Computed values

Q: What does DD-r²SCANH give for monoclinic Ba2P7Br in P21/m?
A: The theoretical widest gap near the Fermi level is 2.658 eV and the theoretical gap between filled and empty levels is 2.658 eV.

Q: What does MS-PBEl give for tetragonal Ga2SnBi2 in I4/mmm?
A: The density of states within about 0.4 eV of the Fermi level is 0.515 states/eV per atom.

Q: What does HSE06 hybrid DFT give for Cs2SnCl4Br2 in I4/mmm?
A: The theoretical smallest direct gap is 3.485 eV.

Task: estimate the r²SCAN+SOC result for a Ga dopant on a Sn site (Ga_Sn) in trigonal Ca3Al4Sn2 in P31m (1 in 6).
Answer: density of states within about 0.4 eV of the Fermi level 0.309 states/eV per atom

Q: What does r²SCAN+SOC give for Au2Cu3InSn6 in P-3m1 (remark: doubtful: it includes the strain energy of another functional's geometry)?
A: The formation energy is -0.02 eV per atom.

Task: estimate the DFT (PBEsol) result for the tetragonal ErCu2Si2 (100) surface in I4/mmm (3.9 Å film).
Answer: work function 4.07 eV

Task: estimate the SCAN+rVV10 result for α-tin.
Answer: volume 34.8 Å³ per atom
Experiment gives Sn (Fd-3m) a volume of 34.19 Å³/atom (diffraction).

Q: What does DFT (PBEsol) give for the (100) face of tetragonal vanadium digermanide (VGe2) in I4/mmm (9.7 Å film)?
A: The surface energy is 2.04 J/m².